Computed values

Compound & Space group & Case & Theory & Remark & Calculated E_g [eV] & lab value \\
\hline
MoCu4 & R-3m & - & r2SCAN meta-GGA & - & 0.00 & - \\
cubic RuTiV2 & F-43m, no. 216 & P = 6 GPa & DFT (PBEsol) & - & 0.00 & - \\
rhombohedral C4NbTi7 & R3m, no. 160 & - & HSE06 hybrid DFT & - & 0.00 & - \\
tetragonal As2CaK2Mg & P-4m2, no. 115 & - & HSE06 hybrid DFT & - & 1.86 & - \\
cubic F6HfTa & Fm-3m, no. 225 & at the lattice parameters of HfVF6 & DFT (PBEsol) & doubtful: a missing or small moment may come from starting with too little spin, or none & 0.00 & - \\
monoclinic Al6Pt5Ru & C2/m, no. 12 & - & SG4 & - & 0.00 & - \\
cubic Hf3N4 & Fd-3m, no. 227 & - & HSE06 hybrid DFT & - & 1.93 & Hf3N4 (cubic (c-Hf3N4), I-43d): band gap 1.8 eV \\
rhombohedral GaInO4Zn & R3m, no. 160 & under biaxial strain of +1% in the (0001) plane & DFT (PBEsol) & - & 1.14 & unstrained GaInO4Zn (R-3m): band gap 3.27 eV (powder, optical gap) \\
monoclinic Au2CsK2P2Rb & Pm, no. 6 & under biaxial strain of +2% in the (001) plane & HSE06 hybrid DFT & - & 1.52 & - \\
monoclinic AgAuCl4 & C2/c, no. 15 & - & HSE06+D3(BJ) & - & 1.95 & - \\
orthorhombic InPt2Y2 & Immm, no. 71 & - & HISS & - & 0.00 & - \\
monoclinic Al2As3Ga3P2 & Cm, no. 8 & - & SG4 & - & 1.22 & - \\
orthorhombic BaPb3S4 & Cmmm, no. 65 & - & HSE06 hybrid DFT & - & 1.36 & - \\
cubic Fr2H6Pd & Fm-3m, no. 225 & P = 4 GPa & RS-DDH & - & 5.28 & - \\
MnNiO2 & Cmmm & at 4 GPa & r2SCAN meta-GGA & - & 0.00 & - \\
tetragonal O3W & P-421m, no. 113 & - & r2SCAN meta-GGA & doubtful: two programs disagree under PBEsol & 1.65 & O3W (P21/c): band gap 2.7 eV (n-type) \\